Compound  Space group  Case  Functional  Remark  Result  expt.
Ba-122 (Ba122)  -  under biaxial strain of -0.5% in the (001) plane  PBE  doubtful  a 3.943 Å; cell length c 12.67 Å; density 6.724 g/cc; average distance from each atom to its closest neighbor 2.535 Å; shortest Fe–neighbor distance in the first coordination shell 2.318 Å; largest Fe–ligand distance in the first coordination shell 2.318 Å  unstrained BaFe2As2 (tetragonal, I4/mmm): a = 3.957, c = 12.969 Å (175 K)
gallium selenide  -  ultrathin sheet, uniaxial ε = +1% along the shortest lattice translation  PBE+D3  -  ionization potential (IP) 5.69 eV  -
La3Zr3In2C2  P-4m2  -  PBEsol  -  cell volume per atom 22.5 Å^3/atom  -
LaMnRuSi2  I-4m2  ε_[100] = +1.5%, uniaxial  LDA  -  net magnetic moment μ 0.46 μB/atom  -
GeSi2  I-4m2  +1% biaxial strain in the (001) plane  PBEsol  without LO-TO splitting  highest-frequency Γ mode without LO–TO splitting 471 cm-1  -
MoSe4W  P-6m2  -  PBE0  -  calculated minimum vertical band gap 2.397 eV  MoSe4W (alloy, P63/mmc): smallest direct gap 1.6 eV (80 K, reflectance)
LiHFePO5  P-1  spins ferromagnetic  PBE  -  heat of formation -1.81 eV per atom  -
RhIr3O8  P2/m  -  vdW-DF2  -  heat of formation -1.15 eV per atom  -
akimotoite (magnesium metasilicate)  -  -  rigid-ion Morse (force field)  -  VRH shear modulus G 76.75 GPa; polycrystalline Young's modulus (Hill) 202.9 GPa; elastic stiffness coefficient c11 361.6 GPa; elastic stiffness coefficient c12 154.0 GPa; elastic stiffness coefficient c13 81.87 GPa; elastic stiffness coefficient c33 353.9 GPa  shear modulus 132 GPa (single crystal, Brillouin spectroscopy at room conditions), C11 472 GPa (ilmenite, single crystal), C12 168 GPa (ilmenite structure, 298 K), C13 70 GPa (ilmenite, single crystal), C33 382 GPa (ilmenite structure, 298 K); MgSiO3 (phase not stated): Young's modulus 90 GPa (ceramic)
HfZr3Si3Ge  Pm  -  PET-OMat-S (machine-learned potential)  -  VRH shear modulus G 81.31 GPa; polycrystalline Young's modulus (Hill) 203.3 GPa  -
titanium monosilicide  Cmmm  -  PET-OMAD-S (machine-learned potential)  -  cell volume per atom 14.1 Å^3/atom  -
CoO4Y2  I4/mmm  at 4 GPa  PBEsol  -  cell volume per atom 11.6 Å^3/atom  -
O5WZr  I4mm  at 15 GPa  PBEsol  -  density 5.822 g/cc; average distance from each atom to its closest neighbor 1.828 Å; shortest O–neighbor distance in the first coordination shell 1.712 Å; largest O–ligand distance in the first coordination shell 1.993 Å; relative change in volume ΔV/V0 -25.75 %  -
Cd2SeTe  R3m  +2.4% biaxial strain parallel to (0001), zero out-of-plane strain  HSEsol  -  calculated E_gap 0.83 eV  -
NbO6Pb2Zr  P4/mmm  -  LDA  -  D(E) averaged from about 0.2 eV below to about 0.2 eV above EF 0.364 states/eV per atom  -
hcp nickel  P6_3/mmc  -  EAM (force field)  -  cell volume per atom 10.9 Å^3/atom  Ni (Fm-3m): volume 10.94 Å³/atom (diffraction)